crystal & symmetry & system & lab value & method & lattice constant a [angstrom] & unit-cell parameter c [angstrom] & density ρ [g/cm^3] & average nearest-neighbor distance [angstrom] \\
\hline
BaMnO3 & P63mc & spins ferromagnetic & BaMnO3 (P63mc): a = 5.7, c = 4.816 Å (powder X-ray diffraction); BaMnO3 (α, BaNiO3 type, P63mc): density 6.06 g/cm³ (pycnometry) & DFT (PBEsol) & 5.641 & 4.862 & 5.956 & 2.083 \\